DFT results

Zr2FeNi9 (P4/mmm) by HSE06 hybrid DFT -> total magnetic moment per atom 0.5 Bohr magnetons per atom
Co3Sn4 (C2/m), ferromagnetic order by DFT (PBEsol) -> total magnetic moment per atom 0.1 Bohr magnetons per atom
MnRuP (P-62m) by HSE06 hybrid DFT (remark: not the ground state) -> total magnetic moment per atom 1.4 Bohr magnetons per atom
cubic iron(II,III) oxide, +2% uniaxial deformation along [110], cell otherwise fixed by HSE06 hybrid DFT -> total magnetic moment per atom 0.6 Bohr magnetons per atom; vs experiment: unstrained Fe3O4 (cubic inverse spinel, Fd-3m): saturation moment per atom 0.5814 μB